crystal & space group & system & method & average volume per atom [A^3/atom] & expt. \\
\hline
Se & P21/c & no spin & r2SCAN+rVV10 & 29.7 & Se (P21/c): volume = 30.28 Å³/atom (diffraction) \\
CoGaGe2 & P2/c & - & DFT-r2SCAN & 15.5 & - \\
orthorhombic Cr5C2Se & Cmmm & - & DFT-r2SCAN & 13.1 & - \\
YC & Pbam & - & r2SCAN+rVV10 & 17.3 & - \\
tetragonal Mn2GaGe & I4/mmm & - & DFT-r2SCAN & 14.8 & - \\
rhombohedral Hg4InSbSe4 & R3m & - & r2SCAN+rVV10 & 30.2 & - \\
orthorhombic TiCu2Au & Pmmn & - & DFT-r2SCAN & 14.0 & - \\
orthorhombic LaV2Cu2 & Pmmm & - & DFT-r2SCAN & 18.4 & - \\